Simulation summary

## Ru-Co-Ag compound RuCo6Ag3 [P3m1, trigonal], uniaxial strain ε = +1.2% along [1-100]
hybrid DFT (HSE06) results
remark: doubtful
volume: 14.4 Å³/atom

## NaSr2Fe2N3 [C2/c], -3% uniaxial strain along [100]
DFT (PBEsol) results
remark: doubtful: the gap is so narrow that the bands may be inverted
electron effective mass: 2.66 m_e

## TiReSe4, sheet
rev-vdW-DF2 results
density of states within about 0.2 eV of the Fermi level: 0.408 states/eV per atom

## V-Cr-Pt compound VCrPt6 [P-6m2, hexagonal]
DFT (r2SCAN) results
density: 17.90 g/cm³
lattice constant a: 5.491 Å
lattice constant c: 4.525 Å
mean distance from the V site to its 12 nearest neighbours: 2.748 Å

## C30H16N9 [P-1, triclinic], at a pressure of 1 GPa
rVV10 results
largest spin moment on one atom: 0.039 μB

## VMoN2 (vanadium molybdenum nitride) [Pmm2, orthorhombic]
r2SCAN+rVV10 results
density of states within about 0.2 eV of the Fermi level: 0.479 states/eV per atom
mean Fermi velocity: 3.915 10⁵ m/s

## Al4InGaP4As2 [Cm], +1.5% uniaxial strain along [001]
DFT (r2SCAN) results
lattice constant a: 20.62 Å
lattice constant b: 3.945 Å
lattice constant c: 6.971 Å
density: 3.529 g/cm³
mean distance to the nearest neighbour: 2.396 Å
shortest distance from Al to its first shell of neighbours: 2.355 Å

## Hf2SnV2S10 (hafnium tin vanadium sulfide) [P-3m1, trigonal]
DFT (r2SCAN) results
magnetic moment: 0.14 μB/atom

## RhIn3 [P42/mnm], at 4 GPa
DFT (r2SCAN) results
lattice constant a: 6.964 Å
lattice constant c: 7.044 Å
density: 8.699 g/cm³
mean distance to the nearest neighbour: 2.631 Å
shortest distance from In to its first shell of neighbours: 2.629 Å
longest distance from In to its first shell of neighbours: 2.739 Å
measured: RhIn3 (P42/mnm) at ambient pressure: a = 6.983, c = 7.111 Å (single crystal, single-crystal XRD)

## C3H9ClPb [P21/m, monoclinic], at a pressure of 4 GPa
HISS+SOC results
calculated band gap: 5.71 eV

## KTaN2 (potassium tantalum nitride) [Fd-3m, cubic]
DFT-LDA results
remark: doubtful
hole mass (harmonic mean over directions): 0.497 m_e

## ordered Ba0.5Ca0.5HfO3 [Fm-3m, cubic]
SevenNet-l3i5 (machine-learned potential) results
volume: 14.3 Å³/atom